First-principles data

With PBEsol, we obtain for Zn4HgSe2Te3 (R3m, rhombohedral) a volume per atom of 27 Å³/atom.
With B3LYP, we obtain for AlGaPbS4 (P4/nbm, tetragonal) a volume per atom of 25 Å³/atom.
Calculations on TiNbTaN3 (Amm2, orthorhombic) with PBEsol yield a volume per atom of 10 Å³/atom.
When PtTe2 (P-3m1) is measured, the volume is 24.43 Å³/atom (diffraction). Calculations on 1T-PtTe2 with PBEsol yield a volume per atom of 24 Å³/atom.
With r2SCAN, we obtain for half-Heusler TiCoAs (F-43m) (at 12 GPa) a volume per atom of 14 Å³/atom.
With MACE-MPA-0 (machine-learned potential), we obtain for GaNi2Pd (P4/mmm, tetragonal) a volume per atom of 13 Å³/atom.
Calculations on vacancy-ordered double perovskite SnRb2Br6 (Fm-3m, cubic) (+2.25% biaxial strain in the (001) plane) with r2SCAN yield a volume per atom of 35 Å³/atom.
With MACE-MPA-0 (machine-learned potential), we obtain for ZnCdMg6Se8 (P4/mmm, tetragonal) a volume per atom of 21 Å³/atom.